Calculations on AgAuCl₄ (silver gold chloride) [C2/m, #12] with HSE06+D3 yield an a-axis length of 7.536 Å, a lattice constant b of 6.832 Å, a lattice parameter c of 7.521 Å, a volumetric mass density of 4.438 g/cm^3, an average nearest-neighbor distance of 2.342 Å and a β angle of the conventional unit cell of 120.3 degrees. Calculations on C10H5Cl2NO2 [P-1] (at 1 GPa) with HSE06+D3 yield an a-axis length of 7.353 Å, a lattice constant b of 7.914 Å, a lattice parameter c of 8.631 Å, a volumetric mass density of 1.848 g/cm^3, an average nearest-neighbor distance of 1.237 Å and a minimum distance from H to its nearest neighbors of 1.031 Å. Measurements on C10H5Cl2NO2 (P-1) find a = 7.5, b = 8.402, c = 8.732 Å (single crystal, 173 K, single-crystal X-ray diffraction, on the paper's own axes). Calculations on Rb2LiRhF6 [Fm-3m] with DFT-HSE06 yield an a-axis length of 8.280 Å, a volumetric mass density of 4.620 g/cm^3 and an average nearest-neighbor distance of 2.194 Å. With DFT-PBEsol, we obtain for Sb₄Te₄Se₃S [P1, #1] (-3% uniaxial strain along [010]) (remark: doubtful) an a-axis length of 7.225 Å, a lattice parameter c of 7.825 Å, a minimum distance from Se to its nearest neighbors of 2.609 Å and a longest Se–neighbour distance in the first coordination sphere of 2.902 Å. With DFT-PBEsol, we obtain for YCu₂Si₂ (yttrium copper silicide) [I4/mmm, #139] (at 16 GPa) an a-axis length of 3.790 Å, a lattice parameter c of 9.624 Å, a volumetric mass density of 6.539 g/cm^3, an average nearest-neighbor distance of 2.399 Å and an average Y-site bond length (16 nearest neighbors) of 2.985 Å. Calculations on InGa₃N₂As₂ [Cm, #8] (at 3 GPa) with DFT-r2SCAN yield an a-axis length of 13.05 Å, a lattice constant b of 3.724 Å, a lattice parameter c of 6.280 Å, a volumetric mass density of 6.064 g/cm^3 and an average nearest-neighbor distance of 2.102 Å. Calculations on intermetallic Nb₁₅Mo [Cmmm, #65] with DFT-r2SCAN yield an a-axis length of 6.588 Å, a lattice constant b of 9.266 Å, a lattice parameter c of 9.329 Å, a volumetric mass density of 8.686 g/cm^3 and an average nearest-neighbor distance of 2.826 Å. With DFT-r2SCAN, we obtain for Ti₂NbB₄ (titanium niobium boride) [Immm, #71] an a-axis length of 3.062 Å, a lattice constant b of 3.287 Å, a lattice parameter c of 13.83 Å, a volumetric mass density of 5.532 g/cm^3 and an average nearest-neighbor distance of 2.039 Å. With DFT-PBEsol, we obtain for intermetallic Ti₄NbCo₅ [P4/mmm, #123] (at 4 GPa) an a-axis length of 2.865 Å, a lattice parameter c of 15.27 Å, a volumetric mass density of 7.668 g/cm^3, an average nearest-neighbor distance of 2.503 Å, a minimum distance from Ti to its nearest neighbors of 2.435 Å and a longest Ti–neighbour distance in the first coordination sphere of 2.996 Å. Calculations on brookite (TiO₂) (-1.5% biaxial strain in the (001) plane) with DFT-r2SCAN yield an a-axis length of 5.073 Å, a lattice constant b of 9.057 Å, a lattice parameter c of 5.540 Å, a volumetric mass density of 4.168 g/cm^3, an average nearest-neighbor distance of 1.878 Å and a minimum distance from Ti to its nearest neighbors of 1.865 Å. Experimentally, TiO2 (Pbca) has a = 5.138 Å (single crystal, 298 K, single-crystal X-ray diffraction, on the paper's own axes). Experimentally, unstrained TiO2 (brookite, Pbca) has a density of 4.17 g/cm³. With DFT-r2SCAN, we obtain for BaZrGeO₅ [C2/c, #15] an a-axis length of 7.158 Å, a lattice constant b of 9.602 Å, a lattice parameter c of 7.642 Å, a volumetric mass density of 5.255 g/cm^3, an average nearest-neighbor distance of 1.930 Å and a β angle of the conventional unit cell of 113.5 degrees. With rVV10, we obtain for C₂₄H₁₀F₂₄N₁₀Rh₂ [P1̄, #2] an a-axis length of 9.254 Å, a lattice constant b of 9.311 Å, a lattice parameter c of 10.61 Å, a volumetric mass density of 2.168 g/cm^3, an average nearest-neighbor distance of 1.309 Å and a minimum distance from N to its nearest neighbors of 1.157 Å. Measurements on it find a = 9.359, b = 9.434, c = 10.913 Å (100 K, X-ray diffraction, on the paper's own axes). With r2SCAN+D3(BJ), we obtain for CuC₂N₃ [Cmcm, #63] an a-axis length of 3.371 Å, a lattice constant b of 5.793 Å, a lattice parameter c of 15.58 Å, a volumetric mass density of 2.829 g/cm^3, an average nearest-neighbor distance of 1.293 Å and a minimum distance from Cu to its nearest neighbors of 1.797 Å. In experiments on it, a = 3.563, b = 6.111, c = 15.259 Å (293 K, powder X-ray diffraction, on the paper's own axes). With DFT-r2SCAN, we obtain for In4Ga3As6Sb [R3m] an a-axis length of 4.237 Å, a lattice parameter c of 72.76 Å, a volumetric mass density of 5.460 g/cm^3 and an average nearest-neighbor distance of 2.556 Å. Calculations on Sr3Zn6Ga3PbGe2 [Fmm2] with DFT-r2SCAN yield an a-axis length of 6.179 Å, a lattice constant b of 18.59 Å, a lattice parameter c of 11.00 Å, a volumetric mass density of 6.393 g/cm^3 and an average nearest-neighbor distance of 2.722 Å. With DFT-r2SCAN, we obtain for Rh6NiCu [C2/m] an a-axis length of 8.400 Å, a lattice constant b of 3.739 Å, a lattice parameter c of 7.487 Å, a volumetric mass density of 11.67 g/cm^3, an average nearest-neighbor distance of 2.634 Å and a β angle of the conventional unit cell of 116.5 degrees. Calculations on Sn2Cd2SeTe3 [I4/mmm] with DFT-r2SCAN yield an a-axis length of 6.110 Å, a lattice parameter c of 12.35 Å, a volumetric mass density of 6.655 g/cm^3 and an average nearest-neighbor distance of 3.015 Å. With DFT-r2SCAN, we obtain for intermetallic Zr₈V [I4/mmm, #139] (-3% biaxial strain in the (001) plane) an a-axis length of 10.78 Å, a lattice parameter c of 3.391 Å, a volumetric mass density of 6.581 g/cm^3, an average nearest-neighbor distance of 2.958 Å, a minimum distance from Zr to its nearest neighbors of 2.884 Å and a longest Zr–neighbour distance in the first coordination sphere of 3.407 Å. With DFT-r2SCAN, we obtain for intermetallic AgAuCu₄ [C2/m, #12] (-0.5% uniaxial strain along [010]) an a-axis length of 11.53 Å, a lattice constant b of 3.659 Å, a lattice parameter c of 7.689 Å, a volumetric mass density of 11.45 g/cm^3, an average nearest-neighbor distance of 2.593 Å and a minimum distance from Cu to its nearest neighbors of 2.568 Å. With DFT-r2SCAN, we obtain for double perovskite La₂FeCoO₆ [R3̄, #148] (-2.25% uniaxial strain along [0001]) an a-axis length of 5.526 Å, a lattice parameter c of 12.89 Å, a volumetric mass density of 7.141 g/cm^3, an average nearest-neighbor distance of 2.030 Å, a minimum distance from La to its nearest neighbors of 2.438 Å and a longest La–neighbour distance in the first coordination sphere of 2.718 Å. Calculations on Ta₂MoSe₄Te₂ [P3m1, #156] with r2SCAN+rVV10 yield an a-axis length of 3.474 Å, a lattice parameter c of 20.72 Å, a volumetric mass density of 7.890 g/cm^3 and an average nearest-neighbor distance of 2.636 Å. Calculations on C₂₆H₁₈Se₂ [P1̄, #2] (at 2 GPa) with HSE06+D3 yield an a-axis length of 9.655 Å, a lattice constant b of 10.09 Å, a lattice parameter c of 10.52 Å, a volumetric mass density of 1.867 g/cm^3, an average nearest-neighbor distance of 1.169 Å and a minimum distance from H to its nearest neighbors of 1.078 Å. As measured, C26H18Se2 (P-1) has a = 10.598, b = 11.575, c = 9.947 Å (single crystal, 292.2 K, single-crystal X-ray diffraction, on the paper's own axes). With HSE06+D3, we obtain for InSeCl₇ [P1, #1] (at 4 GPa) an a-axis length of 6.091 Å, a lattice constant b of 7.897 Å, a lattice parameter c of 9.374 Å, a volumetric mass density of 3.368 g/cm^3, an average nearest-neighbor distance of 2.249 Å and a minimum distance from In to its nearest neighbors of 2.293 Å. Calculations on MoPd2Cu [I4/mmm] with DFT-r2SCAN yield an a-axis length of 3.796 Å, a lattice parameter c of 7.840 Å, a volumetric mass density of 10.94 g/cm^3 and an average nearest-neighbor distance of 2.684 Å. Calculations on PtNO₂F₆ [Cmmm, #65] (+1.6% uniaxial strain along [010]) with r2SCAN+D3(BJ) yield an a-axis length of 6.517 Å, a lattice constant b of 6.987 Å, a lattice parameter c of 5.497 Å, a volumetric mass density of 4.711 g/cm^3, an average nearest-neighbor distance of 1.673 Å and a minimum distance from F to its nearest neighbors of 1.897 Å. Calculations on La₂Sc₂HfZrPt₄ [C222, #21] with DFT-r2SCAN yield an a-axis length of 6.476 Å, a lattice constant b of 10.98 Å, a lattice parameter c of 6.478 Å, a volumetric mass density of 10.23 g/cm^3, an average nearest-neighbor distance of 2.837 Å and a minimum distance from Pt to its nearest neighbors of 2.661 Å. With DFT-r2SCAN, we obtain for intermetallic Ca₂In [Pnma, #62] (-1% biaxial strain in the (001) plane) an a-axis length of 7.179 Å, a lattice constant b of 5.316 Å, a lattice parameter c of 9.992 Å, a volumetric mass density of 3.396 g/cm^3, an average nearest-neighbor distance of 3.275 Å and a minimum distance from Ca to its nearest neighbors of 3.231 Å. In the lab, Ca2In (Pnma) shows a = 7.275, b = 5.371, c = 9.99 Å (diffraction, on the paper's own axes). Calculations on AuSe₂Br₆ [P1̄, #2] (at 3 GPa) with r2SCAN+D3(BJ) yield an a-axis length of 3.948 Å, a lattice constant b of 7.528 Å, a lattice parameter c of 8.599 Å, a volumetric mass density of 5.737 g/cm^3, an average nearest-neighbor distance of 2.403 Å and a minimum distance from Br to its nearest neighbors of 2.327 Å. With DFT-r2SCAN, we obtain for YbPd₃B₂ (ytterbium palladium boride) [P6/mmm, #191] (remark: doubtful: two programs disagree under PBEsol) an a-axis length of 5.401 Å. Calculations on Ti₂SiGe [C2/m, #12] (-0.5% biaxial strain in the (100) plane) with DFT-r2SCAN yield an a-axis length of 8.469 Å, a lattice constant b of 3.630 Å, a lattice parameter c of 8.874 Å, a volumetric mass density of 5.366 g/cm^3, an average nearest-neighbor distance of 2.618 Å and a minimum distance from Ge to its nearest neighbors of 2.625 Å. With r2SCAN+rVV10, we obtain for C5Cl3MnO5Sn [P21/c] (-1% biaxial strain in the (001) plane) an a-axis length of 13.66 Å, a lattice constant b of 12.80 Å, a lattice parameter c of 12.86 Å, a volumetric mass density of 2.505 g/cm^3, an average nearest-neighbor distance of 1.506 Å and a minimum distance from Mn to its nearest neighbors of 1.818 Å. Measurements on C5Cl3MnO5Sn (P21/c) find a = 14.1, b = 13.38, c = 13.27 Å (crystal structure determination, on the paper's own axes). With DFT-r2SCAN, we obtain for ZrSnSi₂O₈ [I4̄, #82] (-3% biaxial strain in the (001) plane) an a-axis length of 4.564 Å, a lattice parameter c of 11.03 Å, a volumetric mass density of 5.698 g/cm^3, an average nearest-neighbor distance of 1.705 Å, a minimum distance from Si to its nearest neighbors of 1.629 Å and a longest Si–neighbour distance in the first coordination sphere of 1.639 Å.